Compound; Symmetry; System; experiment; Method; Remark; Result
Ba3HfO9Ti2; Amm2; -; -; SevenNet-l3i5 (machine-learned potential); -; formation energy -3.18 eV atom⁻¹
Al4CN3Zr8; P-3m1; in the Ti8Al4CN3 lattice; -; WC; -; computed band gap 0.00 eV
ordered PbS0.2Te0.8; I4/mmm; under an applied pressure of 1.5 GPa; -; PET-MAD-S 1.6 (machine-learned potential); -; atomic volume 32.4 Å3/atom
L12 NbRu3; -; -; -; rVV10; -; "near-Fermi-level density of states (DOS, window half-width ≈ 0.2 eV) 1.194 states/eV per atom; average vF 4.609 10⁵ m/s"
ordered Zr0.5Ti1.5VN3; Pmm2; (001) biaxial strain, ε = -0.8%; -; DFT-PBEsol; -; atomic volume 9.4 Å3/atom
rhombohedral graphite (carbon); -; -; volume = 8.74 Å³/atom (diffraction); DFT (LDA); doubtful: the pseudopotential, basis or grid may have caused an error; atomic volume 8.4 Å3/atom
ordered Ba0.5Sr0.5TiO3; Fm-3m; -3% [111] uniaxial strain; -; rigid-ion Morse (force field); -; "ΔE vs. the undeformed cell 11.09 meV/atom; σ (uniaxial, tension positive) -9.550 GPa"
ordered GaSe0.5S0.5; R3m; -; -; PBE+D3(BJ); -; "mean distance to the closest neighbouring atom 2.409 Å; unit-cell edge length a 3.682 Å; Ga-site bond length averaged over the 4 nearest neighbours 2.419 Å"